Calculated properties

Crystal, Symmetry, experiment, Theory, Atomic volume [Å³/atom]
orthorhombic Pb₂Pt₃Sb, Cmcm, -, r2SCAN+rVV10, 21.6
cubic Sn₂AuNaCl₆, Pa-3, -, r2SCAN, 29.9
trigonal AlMg₂N₂, P-3m1, -, r2SCAN+rVV10, 12.1
orthorhombic SnBaS₃, Pnma, -, HSE06+D3, 23.4
triclinic Ni₆CuO₁₂, P-1, -, r2SCAN, 10.1
monoclinic Zn₃Hg₄Se₂S₅, C2, -, r2SCAN, 23.8
rhombohedral Bi₃O₃S, R-3, -, r2SCAN, 20.2
trigonal Ga₃InS₄, P3m1, -, r2SCAN+rVV10, 22.7
trigonal SnTi₂Al₂Si₂O₁₃, P312, -, r2SCAN, 11.2
B6Sb, R-3m, -, r2SCAN+rVV10, 10.3
hexagonal Sr₂NO₆H₃, P-62m, "volume = 11.20 Å³/atom (293 K, diffraction)", r2SCAN, 11.2
cubic lithium zinc phosphide, F-43m, volume = 16.08 Å³/atom (diffraction), r2SCAN, 15.5
hexagonal Al₃GaTcMg, P6₃22, -, r2SCAN, 15.3
rhombohedral Fe₉Sc₂Ho, R-3m, -, r2SCAN, 14.6
Hf(CN2)2, C2/c, -, r2SCAN+rVV10, 15.2
orthorhombic NbCuRb₂Te₄, Pca2₁, -, r2SCAN, 38.5
monoclinic Hg₂Se₃S, P2₁, -, r2SCAN+rVV10, 26.0
InSnAsSe, R3m, -, HSE06, 31.6
cubic Lu₂CaO₄, Fd-3m, Lu2CaO4 (Pnma): volume = 13.29 Å³/atom (diffraction), r2SCAN, 14.9
monoclinic GeSeS, P2₁/c, -, r2SCAN, 30.4
orthorhombic NbMg₆O₈, Pmma, -, r2SCAN, 10.2
Li2Ge2S5, Pmm2, -, r2SCAN+D4, 20.9
monoclinic RbTiO₁₀N₃, P2₁, -, r2SCAN+rVV10, 14.3
rhombohedral C3S, R3m, volume = 13.10 Å³/atom (diffraction), PBE0, 13.7
orthorhombic Ga₃InAs₄, Pmn2₁, -, r2SCAN, 24.1
rhombohedral NiY₃LaTe₄, R3m, -, r2SCAN, 27.8
Zr3B4N, R-3m, -, r2SCAN, 10.8
Y2InZrN2, P63/mmc, -, PBEsol, 17.2
cubic AlNb₆Sb, Pm-3, -, PBEsol, 17.5
Ba8PtHf7O24, P-3m1, -, r2SCAN+rVV10, 14.7
Sr(N3)2, Fddd, -, PBE0, 15.2
monoclinic W₃Ta₂Si₁₀, C2/m, -, r2SCAN, 13.8